Crystal, Symmetry, Case, Method, Volume [Å³/atom], expt.
CsCl-type RuSi, Pm-3m, +3% biaxial strain in the (110) plane, PET-MAD-S 1.6 (machine-learned potential), 12.8, -
wurtzite GaAs, P63mc, -, GFN1-xTB (tight binding), 24.1, GaAs (F-43m): volume = 22.59 Å³/atom (diffraction)
ordered Sn₀.₇₅Si₀.₂₅, P-4m2, -, PBEsol+D3(BJ), 30.3, -
Mg₂HgSeTe₂, I-4m2, +1.2% biaxial strain in the (001) plane, PET-MAD-S 1.6 (machine-learned potential), 31.9, -
rhenium boride (Re₃B), Cmcm, -1.6% uniaxial strain along [100], PET-OMat-S (machine-learned potential), 12.5, unstrained Re3B (Cmcm): volume = 12.21 Å³/atom (diffraction)
ordered HgSe₀.₅Te₀.₅, P-4m2, -, DFT (PBE), 33.8, -
manganese nickel nitride (Mn₃NiN), Pm-3m, -, DFT (PBEsol), 10.4, volume = 11.74 Å³/atom (diffraction)
barium titanium tin oxide (Ba₂TiSnO₆), P4/mmm, +4.5% uniaxial strain along [110], rigid-ion Morse (force field), 13.8, -
intermetallic RhCo₇, C2/m, -, DFT (PBEsol), 10.9, -
Cd3Zn3Se2Te4, P3m1, -, DFT (PBE), 30.7, -
CoCuTe4, P21/c, -, PW91, 22.8, -
sodium platinum oxide (Na₂PtO₆), R-3, -, DFT (PBE), 11.8, -
Mo, Im-3m, -, revPBE, 15.9, volume = 15.57 Å³/atom (diffraction)
ruthenium tungsten oxide (RuWO₅), P4/nmm, -, DFT (PBEsol), 20.7, -
CsLuAg8Sb4, C2/m, -, PET-OMAD-S (machine-learned potential), 22.6, -
intermetallic ReRu, Pm-3m, -, DFT (PBEsol), 14.2, -
Ta4NbN5, Amm2, -, DFT (PBE), 10.9, -
GeSb₂Se₄, I-4m2, -, DFT (LDA), 25.0, -
Pb2FeNbO6, P4/mmm, -, PET-OMat-S (machine-learned potential), 13.3, -
scandium iron silicide (ScFeSi), Pnma, -, DFT (PBE), 14.7, -
B2 TiPd, Pm-3m, -, DFT (PBE), 16.0, volume = 16.08 Å³/atom (diffraction)
BaSrZr2O6, P4/mmm, at 3 GPa, rigid-ion Morse (force field), 14.3, -
NbZrTi2O8, P-4m2, -, DFT (PBEsol), 10.2, -
cadmium mercury sulfide (Cd₅HgS₆), Cm, +1.5% biaxial strain in the (001) plane, PET-OMat-S+D3(BJ) (machine-learned potential), 25.7, -
W3Ag, P2/m, -, EAM (force field), 16.7, -
intermetallic ZrPd₅, F-43m, -, DFT (PBE), 16.6, -
ordered Hf₀.₅Ti₀.₅Se₂, P-3m1, -, PBE+D3(BJ), 22.4, -
neodymium platinum oxide (Nd₂PtO₄), Fmmm, -, PET-OMat-S (machine-learned potential), 14.9, -
K2PdCl4, P4/mmm, +0.75% biaxial strain in the (001) plane, PET-OMAD-S+D3(BJ) (machine-learned potential), 26.6, unstrained K2PdCl4 (P4/mmm): volume = 28.77 Å³/atom (diffraction)
Ba₃Ca₃AlBiO₂, P-4m2, -, SevenNet-0 (machine-learned potential), 28.7, -
γ''-FeN, -, -0.8% uniaxial strain along [110], DFT (PBE), 9.5, unstrained FeN (F-43m): volume = 9.99 Å³/atom (diffraction)
intermetallic MnFe₃, R-3m, +0.5% biaxial strain in the (11-20) plane, MEAM (force field), 11.9, -